Compound  Symmetry  System  Functional  Remark  Cell volume per atom [Å3/atom]  lab value
Ru₂FePd₅  I4/mmm  -  BEEF-vdW  not the ground state  14.9  -
AgCaYF₆  P3  -  DFT-HSE06  -  12.9  -
hcp ruthenium  P6₃/mmc  +1.5% uniaxial strain along [0001]  GFN1-xTB (tight binding)  -  14.2  unstrained Ru (P63/mmc): volume 13.57 Å³/atom (diffraction)
Mn₂OSe  I4̄2d  -  DFT-r2SCAN  not the ground state  18.6  -
CB₄Cl₆O  R3m  -  r2SCAN+D3(BJ)  -  21.3  volume 22.69 Å³/atom (292 K, diffraction)
TeSe₃O  P1  +2% biaxial strain in the (010) plane  DFT-r2SCAN  -  28.5  -
ordered In₀.₄Al₀.₆As₀.₂Sb₀.₈  R3m  -  PET-OMAD-S (machine-learned potential)  -  29.9  -
SrZrO3  R3c  -  PET-OMAD-S (machine-learned potential)  -  13.7  SrZrO3 (Pnma): volume 13.79 Å³/atom (diffraction)
ordered LuTlS₀.₅Se₁.₅  P3m1  -  DFT (LDA)  -  25.0  -
AuAg₄Sn  C2/m  -  AM05  -  17.9  -
V₅Au  Cmmm  -  vdW-DF  -  14.7  -
Nb₄InGeN₂  P6̄m2  -  PET-OMat-S (machine-learned potential)  -  15.2  -
D022 VPd3  I4/mmm  -2% biaxial strain in the (001) plane  DFT-PBEsol  -  13.8  unstrained VPd3 (I4/mmm): volume 14.34 Å³/atom (diffraction)
InAsO₃  R3m  -  PET-MAD-S 1.6 (machine-learned potential)  -  15.5  -
CdPbF6  R-3  +1.5% biaxial strain in the (0001) plane  OFR2  -  15.4  -
Zr₂As  I4/mmm  at 16 GPa  SevenNet-l3i5 (machine-learned potential)  -  17.9  -
monoclinic Cu₂SiS₃  -  -  CHGNet 0.3.0 (machine-learned potential)  -  17.8  -
A15 V₃Ir  -  -  DFT-r2SCAN  -  13.4  volume 13.70 Å³/atom (diffraction)
Ti4Mo4C3N  I4mm  -  BEEF-vdW  -  12.4  -
Ga2SbAs  Cm  -  MACE-MPA-0 (machine-learned potential)  -  26.7  -
Sc₂CS  P6₃/mmc  -  mBEEF  -  15.5  -
A15 Mo₃Sn  -  -0.8% biaxial strain in the (110) plane  DFT-PBEsol  -  16.1  -
Ti₂WNbRu₄  P4/mmm  -  MACE-MPA-0 (machine-learned potential)  -  15.0  -
antimony telluride  P3̄m1  -  HSE06+D3  -  33.1  Sb2Te3 (R-3m): volume 31.24 Å³/atom (diffraction)